[PBEsol on HSE06 bands + SOC] orthorhombic BeCdSeTe in Pmm2, no. 25: direction-averaged μe at 300 K = 467.5 cm² V⁻¹ s⁻¹, electron mobility μe in the loading direction at T = 300 K = 468.8 cm² V⁻¹ s⁻¹, mean electron mobility transverse to the applied stress at 300 K = 466.9 cm² V⁻¹ s⁻¹, orientation-averaged mobility of holes at 300 K = 129.6 cm² V⁻¹ s⁻¹, μh along the stress axis at 300 K = 89.78 cm² V⁻¹ s⁻¹, average μh normal to the stress axis at 300 K = 149.5 cm² V⁻¹ s⁻¹
[WC] rhombohedral SrCaPt₃Zn in R3m, no. 160, at 5 GPa: calculated Eg = 0.00 eV
[r2SCAN+D3(BJ)] monoclinic bismuth sulfide bromide (BiSBr) in P2₁/m, no. 11, +0.8% biaxial strain in the (100) plane: V/N = 30.5 Å³/atom; vs observed: unstrained BiSBr (Pnma): volume 26.00 Å³/atom (diffraction)
[LDA] Cs5AuI4 in I4/mmm: V/N = 50.2 Å³/atom
[r²SCAN] Li2SnGeS4 in I-42m: hole conductivity effective mass (directional harmonic mean) = 0.734 mₑ
[HISS] rhombohedral TiTa₄ in R-3m, no. 166, -2.4% biaxial strain in the (0001) plane (remark: without LO-TO splitting): maximum zone-center phonon frequency (no LO-TO splitting) = 194 cm^-1
[MACE-MPA-0 (machine-learned potential)] orthorhombic W₃Ir₅ in Amm2, no. 38: ΔEf = -0.31 eV atom⁻¹
[GGA-PBEsol] RbNaS in P4/nmm, -0.5% uniaxial strain along [001] (remark: without LO-TO splitting): maximum zone-center phonon frequency (no LO-TO splitting) = 222 cm^-1
[GGA-PBEsol] orthorhombic Ti₄N₃ in Cmmm, no. 65, -2.25% uniaxial strain along [010], other dimensions held: density of states N(E) averaged over approximately EF ± 0.2 eV = 0.487 states/eV per atom, strain energy per atom = 7.866 meV/atom, axial stress under uniaxial loading (tensile positive) = -11.00 GPa
[HSE06] tetragonal Cu₂YGaS₄ in I-4, no. 82: calculated Eg = 2.67 eV
[r²SCAN] hexagonal RbLaO₂ in P6₃/mmc, no. 194: electron effective mass = 0.79 mₑ
[r²SCAN] tetragonal AgScSnO₄ in I-4, no. 82: calculated Eg = 1.74 eV
[GGA-PBEsol] hexagonal SrAgP in P-6m2, no. 187 (remark: doubtful): ρc (phonon-limited, 300 K) = 129.7 μΩ cm, electron-phonon interaction constant lambda = 0.254, electron mean free path at 300 K = 6.801 nm
[HSE06] orthorhombic V₄NiPd in Cmmm, no. 65, +1.5% biaxial strain in the (001) plane (remark: without LO-TO splitting): maximum zone-center phonon frequency (no LO-TO splitting) = 314 cm^-1
[HSE06] tetragonal Ba₂PtH₄ in I4/mmm, no. 139: calculated smallest valence-to-conduction band gap at the same k-point = 2.534 eV, hole conductivity effective mass (directional harmonic mean) = 0.998 mₑ
[GGA-PBEsol] monoclinic ordered Sc₀.₅Ga₀.₂₅Al₀.₂₅N in P2/m, no. 10, +1% uniaxial strain along [100]: strain energy per atom = 0.956 meV/atom, axial stress under uniaxial loading (tensile positive) = 3.250 GPa